compound & space group & system & method & remark & result & measured \\
\hline
In3Al3P5As & Cm & - & PET-OMat-S (machine-learned potential) & - & B0 67 GPa & - \\
Ca3AsBrCl2 & P4/mmm & - & DFT (r2SCAN) & - & lowest zone-center optical phonon frequency (negative if imaginary) 37.98 cm^-1; mean high-frequency relative permittivity 4.237; orientationally averaged refractive index in the long-wavelength limit 2.058 & - \\
SrCo3Ga2 & P6/mmm & - & PET-OMat-S (machine-learned potential) & - & B0 106 GPa & - \\
ScRhPtSn & I-4m2 & - & DFT (r2SCAN) & - & density of states within about 0.2 eV of the Fermi energy 0.346 states/eV per atom; ⟨vF⟩ 3.322 10⁵ m/s; orientationally averaged unscreened plasma frequency 2.678 eV; intraband plasma frequency ωp (E ∥ ab) 2.089 eV; free-carrier plasma energy in the c direction 3.576 eV; orientation-averaged ρλ product 31.10 10⁻¹⁶ Ω m² & - \\
Al3GaSb2Bi2 & Fmm2 & - & DFT (PBEsol) & - & lowest zone-center optical phonon frequency (negative if imaginary) 45.18 cm^-1 & - \\
MgAg2SnTe4 & I-4 & - & rev-vdW-DF2 & - & calculated E_gap 0.15 eV & - \\
B-tantala & C2/c & under biaxial strain of -0.5% in the (001) plane & DFT (r2SCAN) & - & cell volume per atom 11.9 Å3/atom & unstrained Ta2O5 (Pmmm): volume = 12.73 Å³/atom (diffraction) \\
MnGaO3 & P6_3/mmc & - & hybrid DFT (HSE06) & doubtful: the run may have ended in a false, metastable or unconverged electronic or spin state & lowest zone-center optical phonon frequency (negative if imaginary) -1893 cm^-1 & - \\
Mg2Pb4Se5Te & P3m1 & - & DFT (PBEsol) & - & calculated lowest direct bandgap 1.303 eV & - \\
K3Cu3As2 & R-3m & - & DFT (PBEsol) & - & calculated lowest direct bandgap 1.202 eV & - \\
BaRuIrGe2 & F222 & - & DFT (PBEsol) & - & density of states within about 0.4 eV of the Fermi energy 0.395 states/eV per atom & - \\
Cs2K2ZnP2 & R-3m & - & DSH & - & calculated E_gap 2.17 eV & - \\
yttrium niobate & P2_1/c & - & DFT (r2SCAN) & - & direction-averaged hole mass mh (harmonic mean) 3.695 m0 & - \\
BaSe2S & Cc & - & DFT (LDA) & doubtful: it relaxed to a cell whose proportions differ from the given one's by over 8% & lowest zone-center optical phonon frequency (negative if imaginary) 34.09 cm^-1 & - \\
tantalum(V) nitride & Cmcm & under biaxial strain of +1.5% in the (010) plane & DFT (r2SCAN) & - & energy difference ΔE with respect to the unstrained lattice 8.001 meV atom⁻¹; avg. in-plane stress (+ = tension) 6.599 GPa & - \\
silver tetracyanoborate & P-43m & - & DFT (PBEsol) & without LO-TO splitting & highest phonon wavenumber at q = 0 (without LO–TO splitting) 2298 cm^-1 & - \\
Sr2CaAu & P4mm & - & SevenNet-0 (machine-learned potential) & without LO-TO splitting & highest phonon wavenumber at q = 0 (without LO–TO splitting) 147 cm^-1 & - \\
Pt3Ag2Cu & P-3m1 & uniaxially strained by -2% along [11-20] & PET-MAD-S 1.6 (machine-learned potential) & - & energy difference ΔE with respect to the unstrained lattice 4.716 meV atom⁻¹; uniaxial stress (tension positive) -5.239 GPa & - \\
AlGaO2Cl2 & Pmm2 & - & SevenNet-l3i5+D3(BJ) (machine-learned potential) & - & formation energy per atom -2.03 eV per atom & - \\
Zr2TaSiC4 & P3m1 & (11-20)-plane biaxial strain: +3%, cell clamped out of plane & DFT (r2SCAN) & - & lowest zone-center optical phonon frequency (negative if imaginary) 61.65 cm^-1 & - \\
MgHf2Pt2 & Immm & - & DFT (PBEsol) & without LO-TO splitting & highest phonon wavenumber at q = 0 (without LO–TO splitting) 378 cm^-1 & - \\
Rb2LiIrCl6 & I4/m & - & hybrid DFT (HSE06) & - & B0 25 GPa & - \\
manganese aluminum & Pm-3m & under biaxial strain of -1.6% in the (110) plane & DFT (PBEsol) & without LO-TO splitting & highest phonon wavenumber at q = 0 (without LO–TO splitting) 380 cm^-1 & - \\
Zn3MoO6 & R3 & under biaxial strain of +2% in the (0001) plane & r2SCAN+D3(BJ)-ATM & - & energy difference ΔE with respect to the unstrained lattice 7.284 meV atom⁻¹; avg. in-plane stress (+ = tension) 4.834 GPa & - \\
CaAuLi & Imm2 & pressurized to 1.5 GPa & DFT (r2SCAN) & - & density of states within about 0.2 eV of the Fermi energy 0.453 states/eV per atom & - \\
ScAl3B8 & P6/mmm & - & DFT (r2SCAN) & - & density of states within about 0.4 eV of the Fermi energy 0.156 states/eV per atom; highest zone-center phonon frequency of the computed cell 985.6 cm^-1; ΔH_mix relative to ScB2 (P6/mmm) and AlB2 (P6/mmm) 9.526 meV atom⁻¹ & - \\
BSi2As & I-42d & - & DFT (LDA) & without LO-TO splitting & highest phonon wavenumber at q = 0 (without LO–TO splitting) 753 cm^-1 & - \\
Rb2NaP & P6_3/mmc & - & GW (G₀W₀@PBE) & - & calculated E_gap 0.77 eV & - \\
KNaLi2Be4Sb3P & Cm & - & hybrid DFT (HSE06) & - & calculated E_gap 1.11 eV & - \\
Hf2N2Te & Immm & - & DFT (r2SCAN) & doubtful & effective mass of electrons 0.39 m0 & - \\
BiSb3SeTe5 & Pm & - & r2SCAN+D3(BJ) & - & ρ 6.612 g cm⁻³; average distance from each atom to its closest neighbor 2.991 Å; lattice parameter a 7.381 Å; unit-cell parameter b 4.263 Å; c lattice constant 10.59 Å; β (conventional cell) 103.3 ° & - \\
SrZrO2Te & P4mm & - & DFT (PBEsol) & - & ε(0) 17.7 & - \\